DFT results

Q: What does HSE06+D3(BJ) give for rhombohedral La2STe2 in R-3m?
A: The theoretical minimum direct energy gap is 1.517 eV.

Q: What does DFT (PBEsol) give for orthorhombic AlAs4Ga2In in Pmm2 ((100) in-plane biaxial strain of +2.4%) (remark: doubtful: the gap is so narrow that the bands may be crossed or inverted)?
A: The theoretical minimum direct energy gap is 0.042 eV.

Task: estimate the DD-r²SCANH result for CoSbS in P213.
Answer: theoretical minimum direct energy gap 1.261 eV
In experiments on CoSbS (Pbca), the band gap is 0.69 eV (undoped, from high-temperature resistivity, Arrhenius fit of resistivity).

Task: estimate the HSE06 hybrid DFT result for AlNbO4 in Cmmm (-1% biaxial strain in the (100) plane).
Answer: theoretical minimum direct energy gap 2.995 eV, ΔE vs. the undeformed cell 4.380 meV per atom and mean in-plane stress σ_∥ (positive = tensile) -6.639 GPa

Q: What does mBEEF give for hexagonal CuLa3Se7Sn in P6_3?
A: The theoretical minimum direct energy gap is 1.679 eV.

Q: What does DFT-LDA give for ZrTi2Pd3Si3 in P3m1?
A: The theoretical minimum direct energy gap is 1.215 eV.

Task: estimate the GW (G₀W₀@r²SCAN) result for rhombohedral MgS2Se2Zn3 in R3m (uniaxially strained by -0.5% along [0001]).
Answer: theoretical minimum direct energy gap 2.954 eV

Task: estimate the HSE06 hybrid DFT result for trigonal Hg2Mg2Se3Te in P3m1 ((0001) in-plane biaxial strain of -1%).
Answer: theoretical minimum direct energy gap 0.842 eV, ΔE vs. the undeformed cell 1.508 meV per atom and mean in-plane stress σ_∥ (positive = tensile) -0.823 GPa

Task: estimate the DFT (PBEsol) result for Cd4SSe3 in R3m (+1% biaxial strain in the (0001) plane).
Answer: theoretical minimum direct energy gap 0.526 eV

Task: estimate the DFT (PBEsol) result for Ga2Al3P3As2 in Imm2 (on the lattice of Ga2Al3P3Sb2).
Answer: theoretical minimum direct energy gap 1.223 eV

Task: estimate the rSCAN result for monoclinic FGaSe in C2/m.
Answer: theoretical minimum direct energy gap 2.557 eV

Task: estimate the HSE06 hybrid DFT result for wurtzite indium monoantimonide (strained +1.8% in shear between [1-100] and [0001]) (remark: doubtful: the gap is so narrow that the bands may be crossed or inverted).
Answer: theoretical minimum direct energy gap 0.125 eV
In experiments on unstrained InSb (zinc blende, F-43m), the band gap is 0.17 eV (300 K, infrared absorption).

Task: estimate the r²SCAN+rVV10 result for orthorhombic Al3InP3Sb in Pmm2 ((001) in-plane biaxial strain of -1.5%).
Answer: theoretical minimum direct energy gap 1.191 eV

Q: What does GW (G₀W₀@HSE06) give for cubic AlCl6Cs2Li in Fm-3m?
A: The theoretical minimum direct energy gap is 7.082 eV.

Task: estimate the SCAN0 result for orthorhombic SiC (carborundum) in Imm2 ((001) in-plane biaxial strain of -1.5%).
Answer: theoretical minimum direct energy gap 3.462 eV
Experiment gives unstrained SiC (cubic, F-43m) a smallest direct gap of 6.0 eV (300 K).

Task: estimate the DD-PBE0 result for BaMg2S3 in P-3m1.
Answer: theoretical minimum direct energy gap 3.245 eV

Task: estimate the r²SCANh result for orthorhombic GeTe (germanium(II) telluride) in Pmn2_1.
Answer: theoretical minimum direct energy gap 1.155 eV

Q: What does HSE06 hybrid DFT give for triclinic ordered Ga2Te1.5Se1.5 in P1?
A: The theoretical minimum direct energy gap is 2.053 eV.

Q: What does DFT (PBEsol) give for Ga2Hf2O7 in C2/m?
A: The theoretical minimum direct energy gap is 2.524 eV.

Q: What does evGW@r²SCAN give for Cs2SnBrI3 in Immm?
A: The theoretical minimum direct energy gap is 2.217 eV.

Q: What does HSE06+D3(BJ) give for beta-GaS in P63/mmc (+2.25% uniaxial strain along [0001], other dimensions held)?
A: The theoretical minimum direct energy gap is 2.897 eV.
In the lab, unstrained GaS (P63/mmc) shows a smallest direct gap of 2.8 eV (298 K, approximate one-photon absorption edge).

Q: What does HSE06 hybrid DFT give for trigonal Be2KLiSb2 in P-3m1?
A: The theoretical minimum direct energy gap is 1.801 eV.

Q: What does HSE06 hybrid DFT give for monoclinic ClIMgO2PbSr in Cm (in the SrPbCdO2ICl lattice)?
A: The theoretical minimum direct energy gap is 4.097 eV.

Task: estimate the r2SCAN meta-GGA result for tetragonal silver indium disulfide ((001) in-plane biaxial strain of -1.5%).
Answer: theoretical minimum direct energy gap 0.829 eV
Measurements on unstrained AgInS2 (chalcopyrite, I-42d) find a band gap of 1.9 eV.

Task: estimate the r²SCAN+D4 result for orthorhombic magnesium silicon nitride ((001) in-plane biaxial strain of +1.6%).
Answer: theoretical minimum direct energy gap 5.035 eV
In the lab, MgSiN2 (Pna21) shows a smallest direct gap of 6.35 eV (film, optical transmittance).

Task: estimate the TASK result for LiZrNO in P-6m2.
Answer: theoretical minimum direct energy gap 2.567 eV

Task: estimate the r²SCAN+D4 result for Li2TeIBr5 in Cm.
Answer: theoretical minimum direct energy gap 2.406 eV

Task: estimate the HSE06+D3 result for rhombohedral ClFILa in R3m.
Answer: theoretical minimum direct energy gap 4.232 eV

Task: estimate the rVV10 result for monoclinic N2O2S3 in C2/c (P = 8 GPa).
Answer: theoretical minimum direct energy gap 0.889 eV

Q: What does r2SCAN meta-GGA give for rhombohedral Al2As3In3P2 in R3m?
A: The theoretical minimum direct energy gap is 1.002 eV.

Task: estimate the DFT (PBEsol) result for cubic HRb3Te in Pm-3m (in the K3TeH lattice).
Answer: theoretical minimum direct energy gap 2.593 eV

Task: estimate the HSEsol result for rhombohedral B6P (boron subphosphide) in R-3m (P = 5 GPa).
Answer: theoretical minimum direct energy gap 3.424 eV